1. Ni2GeSi (Pmm2), (110) surface, 6.9 Å film: PBEsol (remark: doubtful: it includes the strain energy of another functional's geometry) E_surf 1.19 J m⁻²
2. theta-Al2O3(100) surface, d_slab = 5.8 Å: HSE06@PBE electron affinity (EA) 2.39 eV; vs lab value: Al2O3 (amorphous): electron affinity = 3 eV
3. Ag2Mg2CO (R3m, No. 160), P replacing C (P_C), biaxially strained by -0.8% in the ordered crystal's own (0001) plane, 1 out of 4: PBE (remark: doubtful: it includes the strain energy of another functional's geometry) substitutional energy -2.25 eV
4. TiV3O8 (C2/m, No. 12), Bi replacing vanadium (Bi_V) (site 2 of 2), 1 of 9 replaced: PBEsol a 9.240 angstrom, cell length b 5.855 angstrom, c lattice constant 4.587 angstrom, average nearest-neighbor distance at the 6-coordinate dopant site 2.248 angstrom, volumetric strain based on volume per atom 5.407 %
5. rutile TiO2(100) surface, d_slab = 11.5 Å: PBE electron affinity (EA) 5.50 eV; vs lab value: TiO2 (rutile, P42/mnm): electron affinity = 3.9 eV (approximate)
6. ScPb2NbO6 (Pmm2, No. 25): TPSS calculated energy gap 2.38 eV; vs lab value: ScPb2NbO6 (alloy, Pm-3m): band gap = 3.2 eV (optical absorption edge)
7. Zr3Si3N8 (R3): SevenNet-l3i5+D3(BJ) (machine-learned potential) elastic constant C44 61.96 GPa, ν_H 0.294
8. ordered PbS0.5Se0.5(11-20) surface (R-3m, No. 166), d_slab = 8.5 Å: WC calculated energy gap 1.12 eV; vs lab value: bulk PbS0.5Se0.5 (alloy, Fm-3m): band gap = 0.33 eV (300 K)
9. As2Se3 (C2/m, No. 12), 2D slab, 1-layer: r2SCAN+rVV10 (remark: doubtful: it includes the strain energy of another functional's geometry) E_f -0.03 eV/atom
10. CsGaS2-mC16: HSE06@PBE calculated direct band gap 4.040 eV
11. MgO, slab model of the (110) surface, t ≈ 10 Å, outermost Mg atoms replaced with Ni: PBEsol average nearest-neighbor distance 2.035 angstrom, thickness between the outermost atoms 8.797 angstrom, nearest-neighbor distance between a substituted site and the rest of the film 1.986 angstrom
12. HfTaNb2N4 (Pmm2, No. 25), neutral Hf vacancy (V_Hf), 32-atom supercell: LDA density of electronic states g(E) within roughly 0.4 eV on either side of the Fermi level 0.302 states/eV per atom
13. C1b MnPtSb(110) surface, d_slab = 11.0 Å: LDA density of electronic states g(E) within roughly 0.2 eV on either side of the Fermi level 0.330 states/eV per atom, degree of spin polarisation around E_F 76.14 %, largest on-site spin moment 3.949 μB
14. 1T-HfS2, P replacing S (P_S), (0001)-oriented, in-plane biaxial strain of +1.6%, 1 of 18 sites doped: PET-MAD-S 1.6+D3(BJ) (machine-learned potential) substitutional energy 2.69 eV
15. ordered WS0.5Se1.5 (Pmn2_1, No. 31): PBE+D3(BJ) a 3.248 angstrom, cell length b 12.68 angstrom, c lattice constant 5.620 angstrom
16. perovskite KNiF3, neutral F vacancy (V_F), 40-atom supercell, referenced to the pure elements: PBE (remark: doubtful: the cell isn't fully relaxed) formation energy E_f 4.49 eV